* AlIn3N4 in #6: r2SCAN a-axis lattice constant 5.556 Å, unit-cell edge length b 3.418 Å, c 5.973 Å
* WTaSe2Te2 in P3m1, Bi substituting for Se (next to 3 W), 1 in 8: rev-vdW-DF2 a-axis lattice constant 3.523 Å, c 13.47 Å, average of the 3 shortest interatomic distances from the doping site 2.848 Å, change in cell volume per atom 1.311 %
* InGa5As6 in #156: r2SCAN a-axis lattice constant 4.059 Å, c 19.92 Å
* Ge2SSe in Pmc21: rVV10 a-axis lattice constant 3.832 Å, unit-cell edge length b 4.480 Å, c 11.00 Å, ρ_calc 4.508 g/cc, mean nearest-neighbor separation 2.514 Å, mean spacing of neighbouring layers 5.499 Å
* Bi2GeO5 in #36: r2SCAN a-axis lattice constant 15.73 Å, unit-cell edge length b 5.516 Å, c 5.401 Å; vs measured: a = 15.667, b = 5.493, c = 5.376 Å (diffraction, on the paper's own axes)
* SbAsO4 in P21/m: r2SCAN+D3(BJ) a-axis lattice constant 4.754 Å, unit-cell edge length b 6.962 Å, c 5.319 Å, ρ_calc 4.932 g/cc, mean nearest-neighbor separation 1.745 Å, conventional unit-cell parameter β 94.39 °; vs measured: a = 4.794, b = 6.925, c = 5.307 Å (on the paper's own axes)
* MoSnS4 in #59: PBE+D3(BJ) a-axis lattice constant 3.344 Å, unit-cell edge length b 11.50 Å, c 6.228 Å
* MgZn2O3 in Cm, Al substituting for Zn (site 1 of 4), 1 in 12: PBEsol a-axis lattice constant 11.78 Å, unit-cell edge length b 3.257 Å, c 7.660 Å, average of the 4 shortest interatomic distances from the doping site 1.802 Å, change in cell volume per atom 0.027 %
* AlInPAs in #156, Zn_Al defect (site 1 of 3), 1-in-9 replacement: r2SCAN a-axis lattice constant 4.068 Å, c 20.25 Å, average of the 4 shortest interatomic distances from the doping site 2.461 Å, change in cell volume per atom -0.302 %
* Al6PAs3Sb2 in #1, Sn_As defect (site 3 of 3), 1-in-6 replacement: PBE a-axis lattice constant 4.158 Å, unit-cell edge length b 7.208 Å, c 11.12 Å, average of the 4 shortest interatomic distances from the doping site 2.622 Å, change in cell volume per atom 2.230 %
* WMoTe4 in #2: rVV10 a-axis lattice constant 3.598 Å, unit-cell edge length b 6.235 Å, c 14.68 Å
* Ge2Si3 in R3m: PBE a-axis lattice constant 3.951 Å, c 48.31 Å